Calculated properties

PET-MAD-S 1.6 (machine-learned potential) predicts that ordered Sn0.1Ge0.3Si0.6 [Imm2, orthorhombic] ((100)-plane biaxial strain: +3%) (remark: without LO-TO splitting) has a highest zone-center phonon frequency of 465 cm⁻¹. DFT-HSE06 gives Ir1 Mo3 Zr2 [R-3m, rhombohedral] a volume of 18 Å³ per atom. rev-vdW-DF2 gives ordered AgBr1.5Cl0.5 [Pm, monoclinic] a formation energy of -0.5 eV per atom. WC predicts that Al1 Ga2 Ir2 Ti3 Zn1 [Amm2, orthorhombic] has a theoretical band gap of 0.0 eV. DFT (LDA) predicts that Mo2 S8 Ta1 W1 [P3m1, trigonal] ((0001) biaxial strain, ε∥ = +1.5%, ε⊥ = 0) has a density of states within about 0.4 eV of the Fermi level of 0.187 states/eV per atom. DFT-HSE06 gives Cu1 Ir2 Y2 [Immm, orthorhombic] (-4.5% [010] uniaxial strain, lateral dimensions fixed) a theoretical band gap of 0.0 eV. DFT-r2SCAN predicts that Al2 Cu1 Ir1 [P-6m2, hexagonal] has a lowest optical phonon at the zone centre (negative if imaginary) of 84.72 cm⁻¹, a resistivity from phonons at 300 K (in the basal plane) of 23.50 μΩ cm, a resistivity from phonons at 300 K (along c) of 11.59 μΩ cm, an electron-phonon coupling constant λ of 0.685 and an electrons' mean free path at 300 K of 5.464 nm. DFT-PBEsol gives Cl2 Hg1 O2 Sr2 [C2/m, monoclinic] ((001) biaxial strain, ε∥ = +1%, ε⊥ = 0) (remark: without LO-TO splitting) a highest zone-center phonon frequency of 596 cm⁻¹. DFT-r2SCAN predicts that Zr2ReRh [P4/mmm] (remark: doubtful) has a mean Fermi velocity of 4.997 10⁵ m/s. QSGW predicts that Al1 B2 N3 [I-4m2, tetragonal] has a theoretical smallest direct gap of 5.893 eV. BEEF-vdW gives Ga1 Ni1 Ru1 Zr1 [F-43m, cubic] (remark: without LO-TO splitting) a highest zone-center phonon frequency of 208 cm⁻¹. DFT-PBEsol gives Cs4Au2SbP [Amm2] a hole mass (harmonic mean over directions) of 0.846 m_e, a shear modulus (Hill average) of 5.33 GPa, a Young's modulus (Hill average) of 14.45 GPa, a highest zone-centre vibration of the computed cell of 307.0 cm⁻¹, an energy of mixing from Cs2AuSb and Cs2AuP in the Cmcm structure of 0.209 meV/atom and a Poisson's ratio (Hill average) of 0.357. DD-RSH-CAM gives Br5 Ca2 Cl1 In1 Tl1 [P1, triclinic] a theoretical band gap of 5.3 eV. DFT-HSE06 predicts that ordered SrSe0.25Te0.75 [Cmmm, orthorhombic] has a volume of 36 Å³ per atom. SCAN+rVV10 predicts that Ba2 In2 O5 [P4/mmm, tetragonal] has a theoretical band gap of 0.6 eV. Measurements on Ba2 In2 O5 (Ima2) find an optical gap of 2.94 eV (at an unstated temperature, by diffuse reflectance spectroscopy, on a polycrystal). DFT-PBEsol predicts that C1 Si7 Sn2 [R3m, rhombohedral] ((0001)-plane biaxial strain: -0.75%) has a volume of 20 Å³ per atom. DFT-HSE06 gives Y3InN [Pm-3m] a density of states within about 0.4 eV of the Fermi level of 0.326 states/eV per atom. DFT-HSE06 gives C3 Ge2 Zr1 [Imm2, orthorhombic] a theoretical smallest direct gap of 1.583 eV. DFT-PBEsol gives Ba2 Nb2 O7 [C2/m, monoclinic] a formation energy of -2.9 eV per atom. DFT-r2SCAN gives Cd1 Hf1 N2 [I41/amd, tetragonal] (with the lattice vectors of MgHfN2) a mean distance to the nearest neighbour of 2.135 Å and a mean distance from the Cd site to its 6 nearest neighbours of 2.299 Å. DFT-r2SCAN gives Ag1 Mg1 Sb1 [P63mc, hexagonal] a volume of 23 Å³ per atom. When Ag1 Mg1 Sb1 (I-4c2) is measured, the volume is 22.27 Å³/atom (diffraction). HSE06+D3 predicts that C3BrN [P21/m] (at 2 GPa) has a theoretical smallest direct gap of 4.588 eV. DFT-HSE06 gives Au1 Pt1 Sc1 [I4mm, tetragonal] a theoretical band gap of 0.0 eV. DFT (LDA) predicts that Hf1 Mo4 Se9 Te1 [P3m1, trigonal] has a volume of 20 Å³ per atom. BEEF-vdW gives C2 N1 V1 Zr2 [I4/mmm, tetragonal] (with the lattice vectors of Zr2TaC2N) a net magnetic moment of 0.2 μB per atom. WC gives half-Heusler LiZnAs [F-43m] a theoretical band gap of 0.6 eV. Measurements on it find a band gap of 1.51 eV. DFT-r2SCAN gives Ag1 Te2 Y1 [C2/m, monoclinic] (remark: doubtful) a mean electron effective mass of 0.55 electron masses. DFT-PBEsol gives Co2 Ni1 Sn3 [C2/m, monoclinic] (with the lattice vectors of Co2NiAl3) a mean distance to the nearest neighbour of 2.387 Å and a mean distance from the Sn site to its first shell of neighbours of 2.608 Å. DFT-r2SCAN gives omega-phase Ti (under uniaxial strain of +1.5% in the [0001] direction) a mean transverse strain of -0.265 %. vdW-DF2 predicts that Sn5SSe2Te2 [R3m] has a formation energy of -0.4 eV per atom. PET-OMAD-S (machine-learned potential) gives Cs1 F6 Li1 Ni1 [P312, trigonal] an elastic constant C44 of 11.98 GPa, a Poisson's ratio (Hill average) of 0.307, a longitudinal speed of sound in a polycrystal of 3.439 km/s, a transverse speed of sound in a polycrystal of 1.815 km/s and an elastic Debye temperature of 239.0 K. r2SCAN+D3(BJ) gives Br1 Cl1 Ga1 I1 [P21/m, monoclinic] (remark: without LO-TO splitting) a highest zone-center phonon frequency of 405 cm⁻¹.